With PBEsol+U, we obtain for MnZnSe2 (No. 160) a largest spin moment on one atom of 4.567 μB.
Calculations on KCoO2 (No. 67) with r2SCAN yield a largest spin moment on one atom of 2.553 μB.
With PBE, we obtain for the (100) face of FeAlF5 (No. 71) (thickness t = 3.6 Å) a largest spin moment on one atom of 3.652 μB.
As measured, Ba2LaRuO6 (P-1) has an ordered moment of 1.96 μB (powder, for Ru, neutron diffraction). Calculations on Ba2LaRuO6 (No. 148) with optB88-vdW yield a largest spin moment on one atom of 1.883 μB.
With HSEsol, we obtain for CoNiBr4 (No. 12) a largest spin moment on one atom of 2.606 μB.
Calculations on a neutral aluminum antisite on the arsenic site (Al_As) (next to 2 Al and 2 In) in ordered In0.25Al0.75As (No. 115) (simulation box of 32 atoms) with LDA yield a largest spin moment on one atom of 0.000 μB.
With r2SCAN, we obtain for hexagonal gadolinium oxide (No. 164) a largest spin moment on one atom of 6.828 μB.
Experimentally, GeCrTe3 (R-3) has an ordered moment of 3 μB (layered van der Waals crystal, ferromagnetic, single crystal, for Cr, 10 K, magnetization). Calculations on GeCrTe3 (No. 148) with LDA+U yield a largest spin moment on one atom of 3.450 μB.
Calculations on C substituting for N in willemite-II Si3N4 (I-43d) (1 in 16) with PBE+D3 yield a largest spin moment on one atom of 0.787 μB.
With r2SCAN, we obtain for a nitrogen substitutional on oxygen (N_O) (next to 3 Mg and 1 Zn) in ordered Mg0.4Zn0.6O (No. 44) (N doping level: 10%) (remark: doubtful) a largest spin moment on one atom of 0.547 μB.
As measured, FeSO4F (C2/c) has an ordered moment of 4.32 μB (for Fe, 2 K, neutron powder diffraction). With r2SCAN, we obtain for FeSO4F (No. 15) (remark: not the ground state) a largest spin moment on one atom of 3.997 μB.
Calculations on PbRuO3 (No. 140) with HSEsol yield a largest spin moment on one atom of 1.097 μB.
Calculations on Fe2TaVO8 (No. 38) with PBE+U yield a largest spin moment on one atom of 4.231 μB.
With PBEsol, we obtain for a bismuth substitutional on magnesium (Bi_Mg) in perovskite potassium magnesium fluoride (No. 221) (Bi doping level: 25%) (remark: doubtful) a largest spin moment on one atom of 0.135 μB.
Calculations on Sr2LaRuO6 (No. 148) with PBE (remark: not the ground state) yield a largest spin moment on one atom of 1.912 μB.
With PBE, we obtain for lithium chromium titanate (LiCrTiO4) (No. 74) a largest spin moment on one atom of 2.829 μB.